LiSr4B3N6 (space group No. 229) | r²SCAN | V/N 14.7 Å^3/atom [expt.: volume = 14.80 Å³/atom (diffraction)]
SnPbTi2O6 (space group I4mm) | r²SCAN (remark: doubtful: two programs disagree under PBEsol) | K0 75 GPa
Cu2IrAg (space group P4/mmm) | HSE03 | V/N 13.7 Å^3/atom
rock-salt CaO (space group Fm-3m), -0.8% uniaxial strain along [110] | LDA (remark: without LO-TO splitting) | top zone-centre optical mode 299 cm^-1 [expt.: unstrained CaO (Fm-3m): highest zone-centre phonon = 295 cm⁻¹ (infrared dielectric response)]
InAlSb2 (space group Pmmn) | PBEsol | theoretical band gap Eg 0.00 eV
TiNbGaC (space group No. 186) | HSE06 | DOS within ~0.2 eV of EF 0.241 states/eV per atom
Y3RuNi2 (space group No. 123) | optPBE-vdW | DOS within ~0.2 eV of EF 0.559 states/eV per atom
Mg2Y (space group No. 227) | LDA | enthalpy of formation -0.08 eV/atom [expt.: Mg2Y (P63/mmc): formation enthalpy = -36.01 kJ/mol (calorimetry)]
MgZrRuRh (space group No. 99) | PET-OMat-S (machine-learned potential) | lowest zone-center optical phonon frequency (negative if imaginary) 127.3 cm^-1
Ga2Al4N3As3 (space group No. 25) | LDA | DOS within ~0.4 eV of EF 0.072 states/eV per atom
SrRhIrGe2 (space group No. 119) | r²SCAN | DOS within ~0.2 eV of EF 0.249 states/eV per atom | Drude ħω_p (rms average over x, y and z) 3.995 eV | ab-plane unscreened plasma frequency 3.412 eV | c-axis Drude plasma frequency 4.959 eV | directionally averaged resistivity–mean free path product 22.21 10⁻¹⁶ Ω m² | in-plane ρ0 × λ (⊥ c) 26.97 10⁻¹⁶ Ω m²
InCu2Sn4 (space group No. 166) | mBEEF | theoretical band gap Eg 0.00 eV